K2NiF4-type Ba2SnO4 by MS1 → calculated smallest direct gap 3.529 eV
ordered Mg0.75Zn0.25Se0.75Te0.25 [Cm, monoclinic] by PBEsol → shear modulus (Hill average) 15.29 GPa, Young's modulus (Hill average) 41.36 GPa, highest zone-centre vibration of the computed cell 308.7 cm⁻¹, energy of mixing from Zn4Se3Te and Mg4Se3Te in the Cm structure 10.33 meV/atom, Poisson's ratio (Hill average) 0.353, longitudinal speed of sound in a polycrystal 4.151 km/s
Zn-Sc-In compound ZnSc2In [Pmmm, orthorhombic] by WC → density of states within about 0.2 eV of the Fermi level 0.745 states/eV per atom, mean Fermi velocity 2.782 10⁵ m/s
Ge4SSe2Te [R3m] by PET-MAD-S 1.6 (machine-learned potential) → bulk modulus 32 GPa
wurtzite InP, sheared by +4.5% between the [11-20] and [0001] axes by DD-PBE0 → calculated smallest direct gap 1.143 eV; vs experimental value: InP (P63mc): band gap = 1.42 eV (nanostructure, 300 K, photoluminescence)
TiS2Br2 [C2/m, monoclinic] by PBEsol+DMFT → largest lasting moment of a d shell in the paramagnet 0.000 μB, largest instantaneous moment of a d shell 1.419 μB
molybdenum zinc indium fluoride (MoZnInF6) [P312, trigonal] by PBEsol → magnetic moment 0.33 μB per atom
HfNi5 [F-43m] by LDA → magnetic moment 0.00 μB per atom
Sr2Ir2AlSi [P4mm], -4.5% biaxial strain in the (001) plane, other dimensions held by TM → density of states within about 0.2 eV of the Fermi level 0.623 states/eV per atom, energy relative to the unstrained cell 68.71 meV/atom, mean in-plane stress, positive in tension -11.26 GPa
MoRu5Al4 [P4/mmm] by PET-MAD-S 1.6 (machine-learned potential) → formation energy -0.58 eV per atom
rubidium gold hydride (Rb2AuH) [R-3m, rhombohedral] by PBEsol → hole mass (harmonic mean over directions) 0.645 m_e, shear modulus (Hill average) 5.61 GPa, Young's modulus (Hill average) 14.35 GPa, elastic constant C11 15.34 GPa, elastic constant C12 6.75 GPa
Au-Ag compound AuAg [P-3m1, trigonal] by r²SCAN+SOC → formation energy -0.03 eV per atom; vs experimental value: Ag0.5Au0.5 (alloy, Fm-3m): formation enthalpy = -0.95 kcal/mol (solid solution)
gold copper indium oxide (AuCuIn2O4) [P-6m2, hexagonal], at p = 4 GPa by r²SCAN → volume 13.8 Å³ per atom
ordered Cd0.4Zn0.6O [Cm, monoclinic], -2.4% axial strain in the [100] direction by HSE06 → calculated smallest direct gap 1.594 eV, energy relative to the unstrained cell 3.279 meV/atom, uniaxial stress, positive in tension -3.185 GPa; vs experimental value: Cd0.4Zn0.6O (alloy, wurtzite, P63mc): optical gap = 2.95 eV (direct, electrodeposited polycrystalline film, optical transmission)
Ti-Ta-Nb-Rh compound TiTaNbRh [F-43m, cubic], using the TiTaMoRh cell parameters by HSE06 → density of states within about 0.2 eV of the Fermi level 0.794 states/eV per atom
Rb2ZrClI2Br3 [Fmm2] by PBEsol (remark: doubtful) → electron effective mass 1.21 electron masses
YNaSSe [Cmmm, orthorhombic] by HSE06 (remark: without LO-TO splitting) → highest zone-center phonon 320 cm⁻¹
full-Heusler NbFe2Al, biaxially strained by +1% in the (110) plane by LC-ωPBE → volume 12.3 Å³ per atom
LiInS2 [Pmn21] by r²SCAN (remark: without LO-TO splitting) → highest zone-center phonon 413 cm⁻¹; vs experimental value: LiInS2 (Pna21): highest zone-centre phonon = 400 cm⁻¹ (at room temperature, by infrared reflectivity, on a single crystal)
Sr-Au-Ga compound Sr2Au3Ga [Pmm2, orthorhombic] by HSE06 → volume 25.8 Å³ per atom
ordered ZnS0.25Se0.5Te0.25 [I-42m, tetragonal], -1% axial strain in the [001] direction by PBEsol → energy relative to the unstrained cell 0.342 meV/atom, uniaxial stress, positive in tension -0.475 GPa
RbBrF [I4/mmm, tetragonal] by DSH → calculated smallest direct gap 6.006 eV
ordered AlP0.5As0.5 [P3m1, trigonal], at p = 1 GPa by PBEsol → lowest optical phonon at the zone centre (negative if imaginary) 80.39 cm⁻¹, mean lattice thermal conductivity at 300 K 44.35 W/(m K), lattice thermal conductivity across the c axis at 300 K 48.70 W/(m K), lattice thermal conductivity along the c axis at 300 K 35.65 W/(m K), mean lattice thermal conductivity at 300 K with a single isotope of each element 44.35 W/(m K)
ordered KBaAs0.25P0.75 [P-43m, cubic] by PBEsol (remark: doubtful) → static dielectric constant 10.7
BaCdAu2Zn [F222] by MACE-MPA-0 (machine-learned potential) → volume 25.2 Å³ per atom
B4P2AsSb [Amm2, orthorhombic], at p = 5 GPa by r²SCAN → volume 13.2 Å³ per atom
In4BP2Sb3 [R3m] by r²SCAN (remark: without LO-TO splitting) → highest zone-center phonon 658 cm⁻¹
cesium lithium vanadium oxide (CsLi2VO4) [I-42m, tetragonal] by BLYP → electron effective mass 2.97 electron masses
Y-Ni-Al compound YNiAl2 [P4/mmm, tetragonal] by r²SCAN → density of states within about 0.4 eV of the Fermi level 0.630 states/eV per atom
Ni-Cu compound Ni2Cu3 [C2/m, monoclinic] by MACE-MPA-0 (machine-learned potential) → formation energy 0.02 eV per atom
PbSbO2F [P21/m, monoclinic] by LDA (remark: doubtful) → electron effective mass 0.91 electron masses
CsRbCd2P2 [P4mm], +0.8% biaxial strain in the (001) plane by r²SCAN → volume 29.3 Å³ per atom